Calculated properties

Crystal; Symmetry; Case; lab value; Functional; Theoretical band gap [eV]
(010)-oriented LiAg3Br4 surface; C2/m, monoclinic; 8.2-Å-thick slab; -; GGA-PBE; 2.02
cubic Ag2O; Pn-3m; (111) surface, 5.4 Å film; Ag2O (Pn-3m): band gap 1.46 eV (p-type); DFT-LDA; 0.72
(001)-oriented Ru2GeSi surface; P2_1, monoclinic; 9.5-Å-thick slab; bulk RuSi0.5Ge0.5 (alloy, P213): band gap 0.2 eV (electrical transport); MS2; 0.00
Sn3GeO8; Cmmm, orthorhombic; -; -; HSE; 2.74
HfZrTiGeO8; Pmmm, orthorhombic; -; -; WC; 1.38
chalcopyrite CuGaSe2; I-42d; (110) surface, 9.9 Å film; bulk CuGaSe2 (chalcopyrite, I-42d): band gap 1.7 eV (298 K); HSE; 2.05
SrCa3Se4; Pm-3m, cubic; -; -; GW (G0W0@PBE); 3.49
HfGeSi2N4O2; P1, triclinic; -; -; GGA-PBE; 3.66
Li8H6O6BrCl; Pm, monoclinic; -; -; PBEsol+D3(BJ); 4.47
BAlN2; P3m1; (11-20) surface, 7.1 Å film; -; HSE; 3.57
In4SbAs3; P-43m, cubic; -; -; revPBE; 0.00
Ga2AlAs2Sb; Imm2; -; -; HSE06@PBE; 0.87
(110)-oriented NaSbO2 surface; C2/c, monoclinic; 9.2-Å-thick slab; -; HSE06@PBE; 2.81
Si3Ge5; P-43m, cubic; -; -; HSEsol; 0.93
HfTi3O8; P1; -; -; revTPSS; 2.43
TiWO5; Pmn21; (100) surface, 3.8 Å film; -; r²SCAN; 3.06